Formula  Symmetry  Case  Functional  Remark  Result  expt.
AsCMoTi  #186  -  PET-MAD-S 1.6 (machine-learned potential)  -  shear modulus (VRH average) 89.52 GPa; VRH Young's modulus 230.6 GPa; elastic constant C11 274.2 GPa; elastic constant C12 113.3 GPa; elastic constant C13 149.8 GPa; elastic constant C33 257.6 GPa  -
ordered Ti0.5Zr0.5B  #38  -  r²SCAN  -  electronic DOS in a window of about ±0.2 eV centered on the Fermi energy 0.631 states/eV per atom; average Fermi velocity 3.441 10⁵ m/s; direction-averaged ωp 4.532 eV; orientation-averaged ρλ product 10.24 10⁻¹⁶ Ω m²  -
Ge3S5Se  #146  with the lattice vectors of Pt3SeS5  r2SCAN+D3(BJ)  -  electronic DOS in a window of about ±0.2 eV centered on the Fermi energy 0.079 states/eV per atom  -
PtScZn  #189  -  LDA  doubtful: it includes the strain energy of another functional's geometry  enthalpy of formation -0.89 eV atom⁻¹  -
AsF3O4Sn3  #146  -  WC  -  harmonic mean of the directional hole effective masses 1.599 m₀  -
Li5AgCu4  Cmmm  -2.25% uniaxial strain along [100]  PBEsol  -  electronic DOS in a window of about ±0.2 eV centered on the Fermi energy 0.313 states/eV per atom  -
CuGe2IrMg4  #187  -  MACE-MPA-0 (machine-learned potential)  -  softest optical mode frequency at q = 0 (negative if unstable) 70.96 cm⁻¹  -
MgTa2Zr  #99  -  r²SCAN  -  electronic DOS in a window of about ±0.2 eV centered on the Fermi energy 0.928 states/eV per atom; direction-averaged ωp 4.573 eV; ωp (basal plane) 5.250 eV; orientation-averaged ρλ product 10.29 10⁻¹⁶ Ω m²; ρ0λ within the basal plane 7.814 10⁻¹⁶ Ω m²; ρ × λ parallel to the c axis 28.09 10⁻¹⁶ Ω m²  -
Mg2S2Se3TeZn4  #1  -  PBEsol  -  bulk modulus 59 GPa  -
Ca9SeTe2  #12  -  PBEsol  -  bulk modulus 23 GPa  -
MgAl2SnO6  R3  +1.5% biaxial strain in the (0001) plane  LDA  -  elastic strain energy 6.220 meV/atom; mean in-plane stress (negative in compression) 6.845 GPa  -
ScPt7  Fm-3m  -  r²SCAN  -  cell parameter a 7.922 Å; mass density 18.84 g/cm3; mean nearest-neighbour (NN) spacing 2.801 Å  -
ClI5P3Rh3  #157  -  rVV10  -  enthalpy of formation -0.55 eV atom⁻¹  -
CuMgPdY  #216  -  PBEsol  without LO-TO splitting  highest-frequency Γ mode without LO–TO splitting 236 cm⁻¹  -
BiO6PbPt  #149  (0001) in-plane biaxial strain of +2.4%  HSE06  -  electronic DOS in a window of about ±0.2 eV centered on the Fermi energy 0.279 states/eV per atom; elastic strain energy 12.13 meV/atom; mean in-plane stress (negative in compression) 5.913 GPa  -
BaSrNb2O6  Fm-3m  at 2.5 GPa  HSE06  without LO-TO splitting  highest-frequency Γ mode without LO–TO splitting 745 cm⁻¹  -
Ba2HfSe4  #139  -  r²SCAN  without LO-TO splitting  highest-frequency Γ mode without LO–TO splitting 233 cm⁻¹  -
Al3Co4La  #166  -  PET-OMat-S (machine-learned potential)  -  enthalpy of formation -0.36 eV atom⁻¹  -
Se2TeZn3  #44  (001) in-plane biaxial strain of -1.5%  PBEsol  without LO-TO splitting  highest-frequency Γ mode without LO–TO splitting 224 cm⁻¹  -
GaGeSi2  #160  -  PBEsol  -  elastic constant C13 69.35 GPa; elastic constant C33 103.7 GPa; elastic constant C44 22.75 GPa; direction-averaged ωp 9.111 eV; ωp (basal plane) 7.697 eV; intraband plasma energy for polarisation parallel to the c axis 11.43 eV  -
TiO2-II  Pbcn  -  PBEsol  without LO-TO splitting  highest-frequency Γ mode without LO–TO splitting 806 cm⁻¹  TiO2 (rutile, P42/mnm): highest zone-centre phonon 826 cm⁻¹ (Raman)
CuInNi  #216  -  HSE06  -  enthalpy of formation 0.11 eV atom⁻¹  -
GaInSe3  #9  -  HSEsol  doubtful  harmonic mean of the directional hole effective masses 0.422 m₀  -
CrO2Sb2Se3  #139  -  SevenNet-0 (machine-learned potential)  without LO-TO splitting  highest-frequency Γ mode without LO–TO splitting 413 cm⁻¹  -